TiW3S6Te2 (P3m1) by HSE06+D3(BJ) => volume 18.5 Å³ per atom
rhombohedral KB2TaO6 (No. 148) by DFT (r2SCAN) => static dielectric constant 10.0
tetragonal BiIn4Sb2Se (No. 121), +2% biaxial strain in the (100) plane by DFT (r2SCAN) (remark: without LO-TO splitting) => highest zone-center phonon 163 cm⁻¹
AlIn3P4 (P-43m), -2% uniaxial strain along [111] by DFT (PBEsol) => theoretical band gap 1.14 eV; vs experiment: AlIn3P4 (alloy, P63mc): band gap = 2.05 eV (nanostructure, 300 K, cathodoluminescence)